Q: What does r²SCAN give for the (110) surface of Cu2NiAl (F-43m) (slab: large)?
A: The E<sub>ad</sub> of H using r²SCAN is -0.56 eV, the ΔE_CH<sub>3</sub>* (r2SCAN) is 0.68 eV and the E<sub>ads</sub>(H) − E<sub>ads</sub>(CH<sub>3</sub>) (r²SCAN) is -1.24 eV.

Q: What does HSE06 with spin-orbit coupling where it matters, at 300 K give for Al<sub>2</sub>Ge<sub>2</sub>O<sub>7</sub> (Fdd2)?
A: The electron density-of-states effective mass (HSE06) is 0.39 m_0.

Task: estimate the r²SCAN result for K<sub>2</sub>Zn(SO<sub>4</sub>)<sub>2</sub>·6H<sub>2</sub>O Tutton salt.
Answer: E<sub>f</sub> -1.39 eV/atom

Task: estimate the r²SCAN+rVV10, against HSE06's band edges result for the P<sub>S</sub> defect in wurtzite BeS.
Answer: acceptor ionization energy 1.41 eV, deepest defect level measured from the nearest band edge 1.41 eV, photon energy at the acceptor emission maximum 2.71 eV and classical energy barrier to non-radiative capture at the defect 3.62 eV

Q: What does HSE06 give for V<sub>6</sub>MoSe<sub>11</sub>S<sub>3</sub> (R3)?
A: The calculated electronic band gap is 0.88 eV.

Task: estimate the r²SCAN result for the neutral v<sub>Mn</sub> defect in Mn<sub>4</sub>Pt<sub>12</sub>B (Im-3m) (Mn-rich).
Answer: E<sub>f</sub> 2.79 eV

Q: What does r²SCAN+rVV10 give for Cs3Ta18W12Sn2Sb4 (C2/m)?
A: The calculated electronic band gap is 0.00 eV.

Task: estimate the r²SCAN result for RbSc<sub>4</sub>Zr<sub>3</sub>N<sub>8</sub> (P2/m).
Answer: crystal density 5.32 g/cc, energy above the convex hull of competing phases 13 meV per atom, cohesive energy per atom 6.42 eV/atom and N(E<sub>F</sub>) 0.12 per eV per atom

Task: estimate the r²SCAN result for CaHfO<sub>3</sub>(100) (P4<sub>2</sub>mc) (another cut).
Answer: surface energy per unit area 1.34 J/m2

Q: What does evGW0 from r²SCAN give for Y<sub>2</sub>Ti<sub>3</sub>O<sub>7</sub>S<sub>2</sub> (Cmc2<sub>1</sub>)?
A: The smallest direct gap from eigenvalue self-consistent GW0 is 3.14 eV.

Task: estimate the r²SCAN+rVV10 result for MnSc<sub>4</sub>Cr<sub>5</sub>ReO<sub>28</sub> (P1).
Answer: magnetization M 0.00 μB/atom

Q: What does r²SCAN give for NdAlO<sub>3</sub> (Imma)?
A: The cell volume per atom is 10.6 Å³ per atom.
Experimentally, NdAlO3 (R-3c) has a volume of 10.69 Å³/atom (diffraction).

Q: What does r²SCAN+rVV10 give for BiF<sub>5</sub> (I4/m)?
A: The crystal density is 5.98 g/cc, the energy above the convex hull of competing phases is -116 meV per atom and the cohesive energy per atom is 3.10 eV/atom.
As measured, it has a density of 5400 kg/m³ (298 K).

Q: What does r²SCAN give for Li<sub>24</sub>CuZn<sub>7</sub>P<sub>4</sub>(01-11) (P3m1)?
A: The surface energy per unit area is 0.70 J/m2.

Task: estimate the r²SCAN result for La<sub>2</sub>RuVO<sub>6</sub>(110) (P2<sub>1</sub>/c).
Answer: surface energy per unit area 1.52 J/m2

Q: What does r²SCAN+U give for Ba<sub>4</sub>Mn<sub>4</sub>CrO<sub>3</sub>(PO<sub>4</sub>)(P<sub>2</sub>O<sub>7</sub>)<sub>3</sub> (P1)?
A: The G is 26 GPa and the Young's modulus (Y) is 68 GPa.

Q: What does r²SCAN give for BaNd<sub>4</sub>Os<sub>5</sub>Si<sub>15</sub>(101) (I4)?
A: The surface energy per unit area is 1.49 J/m2.

Q: What does r²SCAN+rVV10 give for RaO (F-43m)?
A: The cell volume per atom is 28.0 Å³ per atom.

Q: What does r²SCAN+rVV10 give for B<sub>24</sub>SbAs<sub>23</sub> (P31m)?
A: The magnetization M is 0.00 μB/atom.

Task: estimate the r²SCAN result for Cs<sub>2</sub>RbLuH<sub>6</sub> (I4/m).
Answer: cell volume per atom 22.4 Å³ per atom

Q: What does r²SCAN+U give for double perovskite Mn<sub>2</sub>FeSbO<sub>6</sub>(011) (remark: may be polar)?
A: The surface energy per unit area is 1.39 J/m2.

Task: estimate the r²SCAN result for AlHf<sub>3</sub>N<sub>5</sub>(2-1-12) (P-31m).
Answer: valence band maximum below the vacuum level 3.73 eV

Q: What does the study of doping limits (r²SCAN+rVV10, against HSE06's band edges) give for KNa<sub>2</sub>Sb (Fm-3m)?
A: The lowest Fermi level attainable by p-type doping, referenced to the VBM is -0.59 eV and the E<sub>CBM</sub> − E<sub>pin</sub> for n-type doping is 0.41 eV.

Q: What does r²SCAN give for TiW<sub>3</sub> (Immm)?
A: The cell volume per atom is 15.8 Å³ per atom.

Task: estimate the r²SCAN result for CsRbCa<sub>2</sub>HfNb<sub>2</sub>O<sub>10</sub> (Pmc2<sub>1</sub>).
Answer: G 40 GPa and Young's modulus (Y) 101 GPa

Q: What does r²SCAN+rVV10 give for BiZnF7 (Imma)?
A: The magnetization M is 0.00 μB/atom.

Task: estimate the r²SCAN+rVV10 result for MgGeO<sub>3</sub> ilmenite.
Answer: G 110 GPa and Young's modulus (Y) 277 GPa

Task: estimate the r²SCAN result for WNi<sub>5</sub>Cu<sub>3</sub>(001) (Pmm2).
Answer: E<sub>ad</sub> (intact H<sub>2</sub>O, r2SCAN) -0.57 eV

Task: estimate the r²SCAN result for Zr<sub>12</sub>Sn<sub>2</sub>TaMoO<sub>32</sub> (Fmm2).
Answer: calculated electronic band gap 1.30 eV

Task: estimate the r²SCAN+rVV10 result for In<sub>4</sub>SbAsP<sub>2</sub> (Pc).
Answer: cell volume per atom 28.2 Å³ per atom

Q: What does r²SCAN+rVV10 give for SiPSe (C2)?
A: The magnetization M is 0.00 μB/atom.

Q: What does r²SCAN give for Nb<sub>3</sub>Al<sub>2</sub>C<sub>2</sub> (P6<sub>3</sub>/mmc)?
A: The G is 88 GPa and the Young's modulus (Y) is 226 GPa.